Computed values

rock-salt PbSe was studied in HSE06@PBE, where its calculated band-gap energy equals 0.76 eV. Experimentally, PbSe (Fm-3m) has a band gap of 0.27 eV (cubic, 300 K). The (10-10) surface of Sc2AlN3 in P-3m1 (8.1 Å film) was studied in GGA-PBEsol, where its calculated band-gap energy equals 0.76 eV. A sheet of HfPtS2Se2 in Pm (1 layer) was studied in HSE06@PBE, where its calculated band-gap energy equals 1.20 eV. Hf<sub>4</sub>ZrN<sub>5</sub> (010) in No. 71 (9.1 Å film) was studied in r²SCAN, where its calculated band-gap energy equals 0.00 eV. Within rev-vdW-DF2, a sheet of pyrochroite H2MnO2 in P-3m1 (3 layers) (remark: not the ground state; doubtful: the gap is so narrow that the bands may be crossed or inverted) is found to have a calculated band-gap energy of 0.12 eV. Within HSE06, Al2PAs in R3m is found to have a calculated band-gap energy of 2.07 eV. InGaPAs (11-20) in No. 160 (8.3 Å film) was studied in PBE+D3, where its calculated band-gap energy equals 1.22 eV. Within HSE06@PBE, InAlSb<sub>2</sub> (11-20) in No. 160 (4.5 Å film) is found to have a calculated band-gap energy of 1.75 eV. Within GGA-PBEsol, the (11-20) surface of TaWN2 in P3m1 (7.6 Å film) is found to have a calculated band-gap energy of 0.00 eV. Within HSE06, Ge-III (001) (7.2 Å film, hydrogen-capped) is found to have a calculated band-gap energy of 2.11 eV. CdHgZr<sub>2</sub>S<sub>6</sub> in No. 155 was studied in HSE06@PBE, where its calculated band-gap energy equals 2.03 eV. Within HSE06@PBE, a nanosheet of 2H-WTe<sub>2</sub> in No. 194 (2 layers) is found to have a calculated band-gap energy of 1.37 eV. In experiments on WTe2 (Pmn21), the band gap is 0.07 eV (nanostructure, 1 layer, micro-focus laser ARPES at 30-40 K). ZnO in F-43m was studied in r²SCAN, where its calculated band-gap energy equals 1.05 eV. Experiment gives it a band gap of 3.27 eV (zinc blende). MgHgSeTe (11-20) in No. 160 (11.1 Å film) was studied in GGA-PBE, where its calculated band-gap energy equals 1.27 eV. Sn4S5TeSe2 in Cm was studied in HSE06, where its calculated band-gap energy equals 0.61 eV. Within GGA-PBEsol, In<sub>2</sub>Ga<sub>3</sub>As<sub>5</sub> (100) in No. 119 (6.2 Å film) (remark: doubtful: the gap is so narrow that the bands may be crossed or inverted) is found to have a calculated band-gap energy of 0.05 eV. When Ga0.6In0.4As (alloy, F-43m) is measured, the band gap is 0.9 eV (polycrystal, direct, n-type, extrapolated to 0 K, optical absorption).